Compound & Symmetry & System & Functional & Remark & Cell volume per atom [Å3/atom] & experiment \\
\hline
Pb$_{2}$FeCoO$_{6}$ & Fm-3m & at 8 GPa & LDA & - & 10.2 & - \\
PbPd$_{2}$O$_{3}$ & Cmmm & at 8 GPa & r2SCAN & - & 13.5 & - \\
GeSiN$_{2}$O & Cm & - & r2SCAN & - & 12.9 & - \\
YAl$_{2}$Ge$_{2}$ & P-3m1 & - & PBEsol & - & 20.3 & volume 20.52 Å³/atom (diffraction) \\
TiVN$_{2}$ & Pmm2 & - & LAK & - & 9.4 & - \\
Tl$_{2}$In$_{2}$IClBr$_{2}$ & P4mm & - & PBE & - & 35.1 & - \\
Sr$_{2}$MgReS$_{6}$ & Fm-3m & started as Fm-3m & r2SCAN & - & 22.1 & - \\
manganese(II) bromide (MnBr$_{2}$) & P4$_{2}$/mnm & - & rev-vdW-DF2 & not the ground state & 26.6 & - \\
RuCoNiAl$_{6}$ & P-3m1 & -1% biaxial strain in the (0001) plane & PET-OMat-S (machine-learned potential) & - & 15.6 & - \\
PbHf$_{3}$Se$_{8}$ & Cmmm & +1.5% uniaxial strain along [010] & PBEsol & - & 27.0 & - \\
ordered Si$_{0.5}$Ge$_{0.4}$Sn$_{0.1}$ & R3m & +1.6% biaxial strain in the (0001) plane & GFN1-xTB (tight binding) & - & 24.3 & - \\
Ga7As6Sb & I-4m2 & +1.6% biaxial strain in the (001) plane & GFN1-xTB (tight binding) & - & 25.1 & - \\
ZnGeCS & Pmm2 & - & r2SCAN & - & 15.6 & - \\
HfGeZrTiO$_{8}$ & I-4 & +0.8% biaxial strain in the (001) plane & r2SCAN & - & 10.6 & - \\
Tm$_{2}$Co$_{3}$Al$_{9}$ & Cmcm & - & PBE & - & 15.6 & - \\
LaYTi$_{2}$O$_{6}$ & P4/mmm & at 3 GPa & PBEsol & - & 11.5 & - \\